Computed values

- Cs2Cu2Cl3Br3 (space group Cm), -0.8% uniaxial strain along [010]: DFT (PBEsol) longest distance from Cl to its first shell of neighbours 2.511 Å
- Mo1 Se1 Te3 V1 (space group P$\bar{3}$m1, #164): rev-vdW-DF2 volume 23.9 Å³ per atom
- Cl4 Co1 Li2 (space group Cmmm, #65), +1% uniaxial strain along [010]: SevenNet-l3i5 (machine-learned potential) volume 19.5 Å³ per atom
- Re1 Si1 Y1 (space group P4/nmm, #129): DFT (PBEsol) volume 18.5 Å³ per atom
- beta-SnSe (space group Cmcm, #63), +0.8% uniaxial strain along [001]: rev-vdW-DF2 lattice constant a 4.246 Å, lattice constant b 11.75 Å, lattice constant c 4.307 Å, density 6.107 g/cm³, mean distance to the nearest neighbour 2.740 Å, shortest distance from Sn to its first shell of neighbours 2.740 Å; vs measured: unstrained SnSe (Pnma): density 6.18 g/cm³ (theoretical (fully dense) density)
- Ni3 Pt1 (space group C2/m, #12), no spin: DFT (PBE) energy relative to the ferromagnetic start 54.01 meV per Ni atom
- MnFe7B4 (space group Cmm2): DFT (PBEsol) formation energy -0.38 eV per atom
- Hf1 S2, nanosheet, +1% uniaxial strain along a shortest lattice vector: DFT (PBE) energy relative to the unstrained cell 0.911 meV/atom, uniaxial stress, positive in tension 0.751 N/m
- Al1 B3 N4 (space group P$\bar{6}$m2, #187), at 2 GPa: PBE0 computed smallest direct gap 5.700 eV
- KYNb2O6 (space group P4/mmm): TPSS density of states within about 0.2 eV of the Fermi level 0.304 states/eV per atom
- 4H-SrMnO$_{3}$, -3% biaxial strain in the (0001) plane: DFT (PBE) (remark: not the ground state) magnetic moment 0.60 μB per atom
- Co3 Mn3 Pt2 (space group P4mm, #99), -1% biaxial strain in the (001) plane: DFT (r2SCAN) (remark: not the ground state) density of states within about 0.2 eV of the Fermi level 0.521 states/eV per atom, spin polarisation near the Fermi level -37.21 %, largest spin moment on one atom 3.876 μB, mean in-plane stress, positive in tension -0.960 GPa
- Bi2 O2 Se1 (space group I4/mmm, #139), +2.4% biaxial strain in the (110) plane: PET-OMAD-S (machine-learned potential) volume 18.8 Å³ per atom; vs measured: unstrained Bi2 O2 Se1 (I4/mmm): volume 18.49 Å³/atom (diffraction)
- hexagonal Laves phase ScFe$_{2}$, +2% biaxial strain in the (0001) plane: PET-OMat-S (machine-learned potential) energy relative to the unstrained cell 6.435 meV/atom, mean in-plane stress, positive in tension 3.689 GPa
- Hf2Ni (space group I4/mcm): DFT (PBEsol) (remark: doubtful) Drude plasma energy (along c) 2.375 eV
- Hf2 S8 Ti1 Zr1 (space group C222, #21): PET-OMAD-S (machine-learned potential) volume 21.6 Å³ per atom
- Ir1 Ni3 Si4 (space group Cc, #9): SCAN density of states within about 0.4 eV of the Fermi level 0.259 states/eV per atom
- sinoite (Si$_{2}$N$_{2}$O), -0.8% biaxial strain in the (001) plane: DFT (r2SCAN) computed smallest direct gap 5.741 eV
- Al1 N3 P2 (space group P3m1, #156): MACE-MPA-0 (machine-learned potential) (remark: doubtful: it includes the strain energy of another functional's geometry) formation energy -0.11 eV per atom
- Co4 Fe7 Ni3 (space group Pm, #6): DFT (PBEsol) shortest distance from Ni to its first shell of neighbours 2.460 Å, longest distance from Ni to its first shell of neighbours 2.513 Å
- O3 Sb2 (space group Fdd2, #43), on the lattice of Au2O3: HSE03 computed band gap 1.49 eV; vs measured: unstrained O3 Sb2 (Fd-3m): optical gap 4.0 eV (roughly, for indirect transitions, at an unstated temperature, by optical measurements)
- CaRuO3 (space group I4/mcm): AM05 magnetic moment 0.01 μB per atom
- HfZrGe2O8 (space group I-4), +1% biaxial strain in the (001) plane: DFT (PBE) energy relative to the unstrained cell 2.563 meV/atom, mean in-plane stress, positive in tension 4.224 GPa
- Ag6 Cu6 Sb1 Sn3 (space group Pmm2, #25), -4.5% biaxial strain in the (001) plane: DFT (PBEsol) longest distance from Ag to its first shell of neighbours 3.401 Å, strain normal to the (001) plane 7.990 %